First-principles data

Task: estimate the PBE+D3(BJ) result for tetragonal Li₂AgSn₂ (0 0 1) in I4₁/amd, tetragonal (9.9 Å film).
Answer: electronic DOS in a window of about ±0.2 eV centered on the Fermi energy 0.526 states/eV per atom

Task: estimate the PET-OMAD-S (machine-learned potential) result for a neutral Nb-on-W antisite in Nb2WCrN2 in P4mm (24-atom cell, from the pure elements).
Answer: formation energy -0.23 eV

Task: estimate the DFT-PBE result for orthorhombic ordered NbAs₀.₅P₀.₅ in Imm2, orthorhombic (remark: doubtful).
Answer: electronic DOS in a window of about ±0.2 eV centered on the Fermi energy 0.170 states/eV per atom and average v_F 3.113 10⁵ m/s

Task: estimate the PET-OMat-S (machine-learned potential) result for tetragonal Ti₂N (0 0 1) in I4₁/amd, tetragonal (8.7 Å film).
Answer: specific surface energy 1.86 J m⁻²

Task: estimate the PBE+D3(BJ) result for monoclinic SnSiGe₂S₄Se₄ in Pm, monoclinic.
Answer: formation energy per atom -0.33 eV atom⁻¹

Task: estimate the DFT-r2SCAN result for Ge2Sb2Te5 in Cm.
Answer: theoretical energy separation between the highest filled and lowest empty states 0.067 eV

Task: estimate the r2SCAN+D3(BJ) result for CaC2-type BaO₂ (1 1 0) (16.0 Å film).
Answer: E_vac − E_VBM 3.34 eV

Q: What does r2SCAN+D4 give for substitutional Si on the P site (Si_P) in monoclinic Ga₄AsPSb₂ in Pm, monoclinic (1 in 4)?
A: The theoretical maximum bandgap in the neighbourhood of the Fermi energy is 0.399 eV and the theoretical energy separation between the highest filled and lowest empty states is 0.000 eV.

In the lab, NiAs (P63/mmc) shows a volume of 14.07 Å³/atom (diffraction).
Task: estimate the MACE-MPA-0 (machine-learned potential) result for nickeline (NiAs) in P63/mmc.
Answer: volume per atom 14.6 Å3/atom

Q: What does revPBE+D3(BJ) give for the neutral Al vacancy (V_Al) (6-fold site) in rhombohedral Mg₃Al₂O₆ in R3m, rhombohedral (44-atom cell, from the pure elements) (remark: doubtful: it includes the strain energy of another functional's geometry)?
A: The formation energy is 10.91 eV.

Task: estimate the DFT-PBEsol result for tetragonal HfZr₂N₄ in I-42d, tetragonal.
Answer: average electron effective mass 0.57 m_0

Task: estimate the DFT (LDA) result for a sheet of Bi5SbTe9 in Cm (2 layers).
Answer: E_vac − E_VBM 5.11 eV